Computed values

## antifluorite rubidium monoxide
r2SCAN results
volume: 25.6 A^3/atom
observed: volume = 25.52 Å³/atom (diffraction)

## Sn2VO4F (space group P21, no. 4)
r²SCAN+rVV10 results
volume: 13.3 A^3/atom

## SnIr2O7 (space group P21/c)
HSE06+D3 results
volume: 11.3 A^3/atom

## Cd3Sn (space group Pm-3m)
r2SCAN results
volume: 23.4 A^3/atom

## InCrO3 (space group Pnma, no. 62)
r2SCAN results
volume: 10.5 A^3/atom

## YIn3O6 (space group R-3)
r2SCAN results
volume: 13.2 A^3/atom

## Zn3GaN3 (space group P63/mmc)
r2SCAN results
volume: 12.4 A^3/atom

## NiBi3 (space group Pnma, no. 62)
r²SCAN+rVV10 results
volume: 26.1 A^3/atom

## FeTiSnO6 (space group P2, no. 3)
r²SCAN+U+rVV10 results
volume: 11.6 A^3/atom

## SrAg2F4 (space group I4/mmm, no. 139)
r2SCAN results
volume: 14.6 A^3/atom

## LaO(OH) (space group P21/m)
r2SCAN results
volume: 13.4 A^3/atom

## HfMn4P2 (space group P42/mnm, no. 136)
r2SCAN results
volume: 12.9 A^3/atom